Simulation summary

crystal & symmetry & case & theory & heat of formation [eV atom⁻¹] & experiment \\
\hline
Bi5Ag3I12 & #146 & without spin polarization & DFT (r2SCAN) & -0.38 & - \\
rock-salt lanthanum antimonide & #225 & - & DFT (PBE) & -1.28 & formation enthalpy -261.1 kJ/mol (300 K, direct-reaction isoperibol calorimetry) \\